Simulation summary

Q: What does r2SCAN meta-GGA give for P_Te in Cd4S3Te (Cm) (substitution level 1/4) (remark: doubtful)?
A: The substitutional energy is 1.44 eV.

Q: What does r2SCAN+D3(BJ) give for the (1 0 0) surface of ScSiY (I4/mmm) (4.2 Å thin film)?
A: The work function φ is 3.11 eV.

Q: What does r2SCAN+D4 give for Cs_Rb (q = 0) (next to 4 As, 2 Cs, 4 Cu and 4 Rb) in As2CsCu2Rb3 (Pm) (32-atom supercell, elemental reference states)?
A: The formation energy is -0.07 eV.

Task: estimate the BEEF-vdW result for FeMn2Ni2Pd (P4mm) (remark: doubtful: it includes the strain energy of another functional's geometry).
Answer: formation enthalpy -0.06 eV per atom

Task: estimate the r2SCAN meta-GGA result for a neutral O vacancy (site 1 of 3) in Zn2V3O8 (C2/m) (26-atom cell) (remark: doubtful: the cells may be in different spin or electronic states, so their differences needn't come from the stated change).
Answer: mean outward NN displacement Δr around the defect -0.048 Å and maximum atomic displacement in the host lattice 0.339 Å

Task: estimate the HSE06 hybrid DFT result for Zr_Lu in GeLiLuPd (F-43m) (substitution level 1/8).
Answer: calculated largest energy gap near the Fermi level 0.596 eV and calculated E_gap (HOMO-LUMO) 0.000 eV

Task: estimate the r2SCAN+D3(BJ) result for the (1 1 0) surface of RuTa2 (P4/mmm) (6.7 Å thin film).
Answer: work function φ 4.57 eV

Q: What does MGGAC give for Ag substituting for Sr in orthorhombic SrSnO3 (Pnma) (1 in 8)?
A: The total spin magnetic moment of the cell is 1.029 μ_B and the maximum local spin moment is 0.418 μ_B.

Q: What does HSE06 hybrid DFT give for Br2ClCs2F3 (P3m1)?
A: The energy of mixing ΔE_mix (reference states: CsBrF2 and CsBrCl2, both in space group P63/mmc) is 8.164 meV atom⁻¹.

Q: What does DFT (PBEsol) give for Cd3SSe3Zn (Amm2)?
A: The calculated bandgap is 0.47 eV.

Task: estimate the r2SCAN+D3(BJ)-ATM result for the (100) surface of Ra2TeF2 (I4/mmm) (4.4 Å film).
Answer: surface formation energy 0.53 J/m^2

Task: estimate the HISS result for the (1 1 0) surface of AgGd2Zn (P4/mmm) (10.1 Å thin film).
Answer: work function φ 3.30 eV

Q: What does HSE06 hybrid DFT give for a neutral In-on-W antisite in WInO4 (Cmmm) (24-atom cell) (remark: doubtful: the average over energy may be far from the value at the Fermi level itself, and can even change the other way)?
A: The DOS within ~0.4 eV of EF is 0.118 states/eV per atom.

Task: estimate the HSE06 hybrid DFT result for Cd_V in CV2 (P-3m1) (substitution level 1/18).
Answer: DOS within ~0.4 eV of EF 0.313 states/eV per atom

Q: What does HSE06 hybrid DFT give for the (1 0 0) surface of Au2Si2Tb (I4/mmm) (6.4 Å thin film) (remark: doubtful: it includes the strain energy of another functional's geometry)?
A: The surface formation energy is 0.53 J/m^2.

Q: What does DFT (PBEsol) give for Al3Cu2Ru (P4/mmm)?
A: The formation enthalpy is -0.42 eV per atom.

Q: What does r2SCAN meta-GGA give for Ge_Al in AgAlO8Se2 (C2/m) (substitution level 1/4)?
A: The lattice constant a is 8.133 Å, the unit-cell edge length b is 5.362 Å, the c is 7.252 Å, the average of the 6 shortest interatomic distances from the doping site is 1.932 Å and the change in cell volume per atom is 1.522 %.

Q: What does PBEsol+DMFT give for AsRhZr (F-43m)?
A: The largest long-lived d-shell local moment in the paramagnetic state is 0.022 μ_B and the instantaneous d-shell moment (maximum over sites) is 1.190 μ_B.

Q: What does MACE-MPA-0 (machine-learned potential) give for a neutral V-on-Nb antisite (next to 12 Nb, 1 Pt and 1 V) in Nb6VPt (I4/mmm) (32-atom cell, from the pure elements)?
A: The formation energy is 0.18 eV.

Task: estimate the DFT (PBEsol) result for KN2Ta (I-42d).
Answer: calculated min. direct gap 2.657 eV
Experimentally, KN2Ta (Pbca) has a band gap of 2.5 eV (powder, diffuse reflectance).

Task: estimate the MACE-MPA-0 (machine-learned potential) result for TaRuCo2 (I4/mmm).
Answer: bulk modulus B0 232 GPa

Task: estimate the DFT (PBEsol) result for Al3NbTi2 (Cmmm).
Answer: bulk modulus B0 132 GPa

Q: What does HSE06 hybrid DFT give for the (1 1 0) surface of Nb5RhTa4 (P4/mmm) (9.2 Å thin film)?
A: The work function φ is 4.64 eV.

Q: What does mBEEF give for rhombohedral potassium niobate (R3m)?
A: The mean atomic volume is 13.4 A^3/atom.
As measured, KNbO3 (P4mm) has a volume of 12.98 Å³/atom (diffraction).

Q: What does AM05+U give for As substituting for Bi in NaMnBi (P4/nmm) (1 in 8)?
A: The total spin magnetic moment of the cell is 0.000 μ_B and the maximum local spin moment is 4.331 μ_B.

Task: estimate the DFT (PBEsol) result for Al5NAs4 (Cm) (remark: without LO-TO splitting).
Answer: highest optical phonon frequency at Γ 647 1/cm

Q: What does DFT (PBEsol) give for CrO4Pd (Cmmm) (remark: without LO-TO splitting)?
A: The highest optical phonon frequency at Γ is 671 1/cm.

Q: What does HLE17 give for Fr2NiH2F2 (Fmmm)?
A: The average electron effective mass is 1.44 mₑ.

Q: What does HSE06 hybrid DFT give for BaHfS3 (barium hafnium sulfide) (R-3c)?
A: The calculated bandgap is 1.99 eV.

Task: estimate the DFT (PBEsol) result for Se_Te (site 3 of 3) in Ge5S3SnTe3 (P1) (substitution level 1/12).
Answer: lattice constant a 4.088 Å, unit-cell edge length b 6.846 Å, c 10.92 Å, average of the 6 shortest interatomic distances from the doping site 2.827 Å and change in cell volume per atom -0.749 %

Q: What does rev-vdW-DF2 give for S2SeTeW2 (Imm2)?
A: The mean atomic volume is 20.5 A^3/atom.

Task: estimate the PET-OMat-S (machine-learned potential) result for Pt_Si in Mn5Si3-type Si3Y5 (substitution level 1/12).
Answer: substitutional energy -0.40 eV